calcite LuBO3 (R-3c) by DFT (r2SCAN) -> average volume per atom 11.3 Å^3/atom; vs observed: volume 11.31 Å³/atom (diffraction)
Sc₂TaRu₃Si₃ (Amm2, no. 38) by DFT (r2SCAN) -> average volume per atom 15.1 Å^3/atom
LiHfRhSi (F-43m) by DFT-PBEsol -> average volume per atom 14.1 Å^3/atom
Cd₃PBrI₂ (Pm, no. 6) by DFT (r2SCAN) -> average volume per atom 35.5 Å^3/atom
carborundum (C2/m, no. 12), -3.6% axial strain in the [100] direction by DFT-PBEsol -> average volume per atom 10.5 Å^3/atom; vs observed: unstrained SiC (R3m): volume 10.36 Å³/atom (diffraction)
PtCuPS₂ (Cmc2₁, no. 36) by DFT-PBEsol -> average volume per atom 16.2 Å^3/atom
BaVAsO₆ (P312, no. 149) by DFT (r2SCAN) -> average volume per atom 13.7 Å^3/atom
KSr₄ (R-3m, no. 166) by r2SCAN+SOC -> average volume per atom 59.0 Å^3/atom
GaAlP2 (Pmm2) by PET-OMAD-S (machine-learned potential) -> average volume per atom 20.3 Å^3/atom
V₄WRu (Cmmm, no. 65) by hybrid DFT (HSE06) -> average volume per atom 13.4 Å^3/atom
KAlS₂ (C2/c, no. 15) by DFT-PBEsol -> average volume per atom 26.2 Å^3/atom
HfZn₂Ge (P4/mmm, no. 123) by PET-MAD-S 1.6 (machine-learned potential) -> average volume per atom 16.0 Å^3/atom